Calculated properties

| formula | space group | case | observed | method | remark | result |
|---|---|---|---|---|---|---|
| CuAg2PO4 | No. 14 | - | - | r²SCAN+rVV10 | - | formation energy per atom -1.28 eV per atom |
| LiScCo2Pd2Sn2 | P4mm | - | - | r2SCAN meta-GGA | - | ρ 8.31 g cm⁻³; energy relative to the most stable decomposition products 92 meV per atom; crystal binding energy relative to isolated atoms 4.18 eV per atom; DOS at the Fermi level 0.39 per eV per atom |
| Rh2PtBiO6 | No. 65 | - | - | r2SCAN meta-GGA | - | V/N 12.0 Å³ per atom |
| Co5SrP3 (001) | No. 63 | - | - | r2SCAN meta-GGA | - | γ_surf 1.58 J/m2 |
| LiMn2F9 | P321 | - | - | HSE06 hybrid DFT | - | V/N 12.6 Å³ per atom |
| Tc2LaNaO6 | No. 26 | - | - | HSE06 hybrid DFT | - | formation energy per atom -2.18 eV per atom |
| CrMg5As4 | No. 59 | - | - | r²SCAN+rVV10 | - | ρ 3.41 g cm⁻³; energy relative to the most stable decomposition products 109 meV per atom; crystal binding energy relative to isolated atoms 3.10 eV per atom; DOS at the Fermi level 0.17 per eV per atom |
| AlSb | F-43m | - | formation enthalpy = -12.44 kcal/mol (sphalerite, 298 K, extrapolated from 800 K with constant ΔCp, solid-electrolyte emf) | r²SCAN+rVV10 | - | formation energy per atom -0.23 eV per atom |
| Mn3IrSi | P213 | (110) surface | - | r2SCAN meta-GGA | - | γ_surf 1.96 J/m2 |
| Bi8Rh3Co | No. 1 | - | - | r²SCAN+rVV10 | - | shear modulus G 47 GPa; tensile modulus 121 GPa |
| Sc2Fe4O9 | No. 167 | - | - | r²SCAN+U, by a search for non-collinear orders | - | net magnetic moment (non-collinear calculation) 3.30 μB per formula unit |
| BiCrGeO5 | C2/c | - | - | r²SCAN+U+rVV10 | - | maximum on-site magnetic moment 2.34 μ_B; volume magnetization μ_0M 0.00 T; min(E_non-FM) − E_FM -9 meV per magnetic atom |
| Ti4GaSbO12 (100) | No. 71 | - | - | r2SCAN meta-GGA | - | γ_surf 0.79 J/m2 |
| CoFe3Sb4 | No. 10 | - | - | r2SCAN meta-GGA | - | compression modulus 82 GPa |
| Ni7B | No. 148 | - | - | r2SCAN meta-GGA | - | formation energy per atom 0.01 eV per atom |
| Zr2W3B3 | P21/m | - | - | r2SCAN meta-GGA | - | net magnetic moment μ 0.00 Bohr magnetons per atom |
| distorted 1T-niobium(IV) telluride | - | - | - | r²SCAN+rVV10 | - | shear modulus G 26 GPa; tensile modulus 65 GPa |
| Tb2Ru2O7 | Fd-3m | - | - | r²SCAN+U | 4f moments left out; the magnetic order is undecided | maximum on-site magnetic moment 1.28 μ_B; volume magnetization μ_0M 0.00 T |
| potassium neodymium tetraphosphate (KNdP4O12) | No. 4 | - | volume = 13.72 Å³/atom (diffraction) | r²SCAN0 | - | V/N 13.6 Å³ per atom |
| tetragonal chromium monoboride | No. 141 | - | CrB (orthorhombic, Bf type, Cmcm): band gap = 0 eV (metallic, no gap) | HSE06 hybrid DFT | - | calculated band gap E_g 0.00 eV |
| MgNiFe2Mo2O8 | C2/m | - | - | r²SCAN+U | - | net magnetic moment μ 0.14 Bohr magnetons per atom |
| W5Al12O33 | No. 12 | - | - | r2SCAN meta-GGA | - | net magnetic moment μ 0.00 Bohr magnetons per atom |
| SbSeS | No. 12 | ISPIN = 1 | - | r²SCAN+rVV10 | - | V/N 25.1 Å³ per atom |
| BiPtSrCs3 | No. 31 | - | - | r²SCAN+rVV10 | - | ρ 5.89 g cm⁻³; crystal binding energy relative to isolated atoms 2.67 eV per atom |